Q: What does PET-MAD-S 1.6 (machine-learned potential) give for Ba2SnTiO6 (space group P4/mmm) (-1% (001) biaxial strain)?
A: The volume is 13.3 Å³/atom.

Q: What does PBEsol give for TiPdZn2 (space group Fm-3m) (+2.4% uniaxial strain parallel to [110])?
A: The volume is 14.2 Å³/atom.

Q: What does vdW-DF-cx give for Hf3SnSe8 (space group C2/m)?
A: The volume is 25.1 Å³/atom.

Task: estimate the PET-OMat-S (machine-learned potential) result for Cd4SSe2Te (space group P3m1) (-1% (0001) biaxial strain).
Answer: volume 30.1 Å³/atom

Experiment gives In (I4/mmm) a volume of 26.02 Å³/atom (diffraction).
Q: What does SevenNet-0 (machine-learned potential) give for hcp indium (space group P6_3/mmc)?
A: The volume is 27.7 Å³/atom.

Q: What does PBE+D3(BJ) give for Bi2Te2Se (space group R-3m)?
A: The volume is 31.7 Å³/atom.

Q: What does rev-vdW-DF2 give for Ge2SSe (space group Pmn2_1) (-1.5% (010) biaxial strain)?
A: The volume is 21.7 Å³/atom.

Task: estimate the PBEsol result for PbSn4Se5 (space group I4/mmm) (+1.6% (001) biaxial strain).
Answer: volume 27.5 Å³/atom

Task: estimate the MACE-MPA-0 (machine-learned potential) result for TiTaSi2 (space group P-6m2) (-1.2% uniaxial strain parallel to [001]).
Answer: volume 15.4 Å³/atom

Task: estimate the r2SCAN result for Ti2VWSi8 (space group C222).
Answer: volume 13.4 Å³/atom

Q: What does SevenNet-0 (machine-learned potential) give for TaSiC2 (space group P3m1) (P3m1 order with 25% unlike pairs)?
A: The volume is 12.3 Å³/atom.

Q: What does PBE give for B2 AlPt?
A: The volume is 14.7 Å³/atom.

In experiments on Na2WO4 (Fd-3m), the volume is 13.59 Å³/atom (298 K, diffraction).
Task: estimate the PBE result for spinel sodium tungstate.
Answer: volume 14.1 Å³/atom

Task: estimate the GFN1-xTB (tight binding) result for CGeSi4 (space group Imm2) (-3% uniaxial strain parallel to [100]).
Answer: volume 17.8 Å³/atom

Q: What does r2SCAN give for Mo2Ru3 (space group P-3m1)?
A: The volume is 14.5 Å³/atom.

Task: estimate the PBE+U result for Ca2Fe2PbO7 (space group Cmc21).
Answer: volume 12.5 Å³/atom

Q: What does PBE+U give for Rb4MnCo3F12 (space group Cmmm)?
A: The volume is 14.9 Å³/atom.

Experimentally, GaPO4 (P3121) has a volume of 12.74 Å³/atom (293 K, diffraction).
Q: What does SevenNet-0 (machine-learned potential) give for GaPO4 (gallium phosphate) (space group I-4)?
A: The volume is 15.7 Å³/atom.

In the lab, TiO2 (P42/mnm) shows a volume of 10.40 Å³/atom (diffraction).
Task: estimate the PBE+rVV10L result for fluorite titanium dioxide (space group Fm-3m).
Answer: volume 9.3 Å³/atom

Task: estimate the PBE result for Ti3CoPd2Ge3 (space group Amm2).
Answer: volume 15.2 Å³/atom

Q: What does PBEsol give for stannite Cu2HgSiTe4 (-2.4% (001) biaxial strain)?
A: The volume is 26.9 Å³/atom.

Task: estimate the PET-OMat-S (machine-learned potential) result for LaIr3 (space group R-3m).
Answer: volume 18.8 Å³/atom

Measurements on unstrained CdO (Fm-3m) find a volume of 12.95 Å³/atom (diffraction).
Q: What does PBE give for CdO (cadmium oxide) (space group F-43m) (-2% (110) biaxial strain)?
A: The volume is 16.8 Å³/atom.

Measurements on Cu2O (Pn-3m) find a volume of 12.96 Å³/atom (diffraction).
Task: estimate the r2SCAN result for cuprite (cuprous oxide).
Answer: volume 12.9 Å³/atom

Measurements on K2SnCl6 (Fm-3m) find a volume of 27.45 Å³/atom (diffraction).
Q: What does TPSS give for cubic potassium hexachlorostannate (space group Fm-3m)?
A: The volume is 30.6 Å³/atom.

In the lab, unstrained NaBiO2 (C2/c) shows a volume of 15.60 Å³/atom (diffraction).
Task: estimate the PBE+D4 result for NaBiO2 (space group C2/c) (-0.75% uniaxial strain parallel to [001]).
Answer: volume 15.4 Å³/atom

Task: estimate the SevenNet-0 (machine-learned potential) result for In4Ga2PAs5 (space group C2) (+0.75% (001) biaxial strain).
Answer: volume 27.2 Å³/atom

Q: What does PBEsol give for Li2HgGa2As (space group P3m1)?
A: The volume is 18.8 Å³/atom.

Q: What does PBEsol give for WMo (space group R3) (-3.6% (10-10) biaxial strain)?
A: The volume is 15.3 Å³/atom.

Q: What does SevenNet-0 (machine-learned potential) give for RuPt4 (space group I4/mmm)?
A: The volume is 15.4 Å³/atom.

Q: What does PET-OMAD-S (machine-learned potential) give for GaAlSb2 (space group P-4m2) (-1% biaxial strain in the (001) plane)?
A: The volume is 28.5 Å³/atom.

Q: What does optB86b-vdW give for SnAl7 (space group P4/mmm)?
A: The volume is 18.0 Å³/atom.